FeCoPtNi in Pmmm; optB88-vdW; magnetic moment: 1.36 μB/atom [measured: Fe0.25Co0.25Ni0.25Pt0.25 (alloy, Fm-3m): saturation moment per atom = 1.464 μB (magnetization isotherm at 50 K)]
NiVAs2 in Pmn21; r2SCAN; magnetic moment: 0.27 μB/atom
tetragonal CuMnN₂Rb in P-4m2, #115; PBE; magnetic moment: 0.60 μB/atom
monoclinic HfN₃TiV in C2, #5; LAK; magnetic moment: 0.28 μB/atom
L12 Fe₃Ni in Pm-3m, #221; PBE; magnetic moment: 1.78 μB/atom
ordered VSe₁.₅S₀.₅, ultrathin sheet; PBE; magnetic moment: 0.23 μB/atom
orthorhombic MnTe in Cmc2₁, #36, -0.75% [010] uniaxial strain; HSEsol; magnetic moment: 0.00 μB/atom
orthorhombic B₆CoFe₂Ni₃ in Amm2, #38, biaxial ε∥ = -0.75%, (010) plane; revTPSS; magnetic moment: 0.23 μB/atom
tetragonal Ag₂F₉K₃Mn in P4/mmm, #123; PBE+U; magnetic moment: 0.31 μB/atom
trigonal Co₈MoNi in P3m1, #156; PBEsol; magnetic moment: 1.25 μB/atom
orthorhombic CaFeO₄Pb₂ in Pmmm, #47; r2SCAN; magnetic moment: 0.48 μB/atom
monoclinic MnPSe₃ in C2/m, #12; r2SCAN0; magnetic moment: 0.00 μB/atom
tetragonal Fe₃MnN in P4/mmm, #123; LDA; magnetic moment: 1.80 μB/atom
tetragonal Ba₂FeNbO₆ in P4/mmm, #123, biaxial ε∥ = +1.5%, (001) plane; PBEsol (remark: not the ground state); magnetic moment: 0.41 μB/atom
tetragonal Co₂F₆KRb in P4/mmm, #123; PBE+U; magnetic moment: 0.00 μB/atom
CrTe₂, ultrathin sheet; PBEsol; magnetic moment: 0.79 μB/atom